{"compound": "Cu3In2AlO6", "space_group": "C2/m", "method": "GGA-PBEsol", "volume [Å³/atom]": 12.4}
{"compound": "cubic RbZnF₃", "method": "GGA-PBE", "volume [Å³/atom]": 14.8, "measured": "RbZnF3 (P63/mmc): volume 14.50 Å³/atom (diffraction)"}
{"compound": "NaYF₄ (sodium yttrium fluoride)", "space_group": "R-3m", "method": "PET-MAD-S 1.6 (machine-learned potential)", "volume [Å³/atom]": 13.8}
{"compound": "Cd4S3Se", "space_group": "P3m1", "system": "-1.5% biaxial strain in the (0001) plane", "method": "Stillinger-Weber (force field)", "volume [Å³/atom]": 25.0}
{"compound": "La₂YCu₃O₆ (lanthanum yttrium copper oxide)", "space_group": "C2/m", "method": "MACE-MPA-0+D3(BJ) (machine-learned potential)", "volume [Å³/atom]": 17.2}
{"compound": "WNb2VO8", "space_group": "Pm", "system": "+3% uniaxial strain along [100]", "method": "PET-OMat-S (machine-learned potential)", "remark": "doubtful: it relaxed to a cell whose proportions differ from the given one's by over 8%", "volume [Å³/atom]": 12.1}
{"compound": "GeSi5", "space_group": "Imm2", "system": "at 6 GPa", "method": "GGA-PBEsol", "volume [Å³/atom]": 19.3}
{"compound": "ScH₂F", "space_group": "P4/mmm", "method": "GGA-PBE", "volume [Å³/atom]": 15.4}
{"compound": "Ga₃Al₂InN₃P₃", "space_group": "P31m", "system": "(11-20) plane strained biaxially by -1.5%", "method": "PET-MAD-S 1.6 (machine-learned potential)", "volume [Å³/atom]": 15.5}
{"compound": "Li2PdIn", "space_group": "F-43m", "system": "+0.75% uniaxial strain along [111]", "method": "GGA-PBEsol", "volume [Å³/atom]": 15.7}
{"compound": "YIn₂Cu₃O₆ (yttrium indium copper oxide)", "space_group": "C2/m", "system": "+1.2% strain applied along the [001] axis", "method": "GGA-PBEsol", "volume [Å³/atom]": 14.2}
{"compound": "Ga2AlP2As", "space_group": "P3m1", "system": "at 4 GPa", "method": "PET-OMat-S (machine-learned potential)", "volume [Å³/atom]": 20.7}
{"compound": "CuNi₃In₂ intermetallic", "space_group": "P-6m2", "system": "(0001) plane strained biaxially by +1%", "method": "GGA-PBEsol", "volume [Å³/atom]": 15.6}
{"compound": "Ta₂NbSi₆ (tantalum niobium silicide)", "space_group": "C222", "system": "under 7.5 GPa pressure", "method": "GGA-PBE", "volume [Å³/atom]": 14.1}
{"compound": "Hg₆ZnSeTe₆", "space_group": "R3m", "method": "GGA-PBE", "volume [Å³/atom]": 35.0}
{"compound": "Pt₄Mn₃Al intermetallic", "space_group": "Im-3m", "method": "r²SCAN", "remark": "not the ground state", "volume [Å³/atom]": 14.9}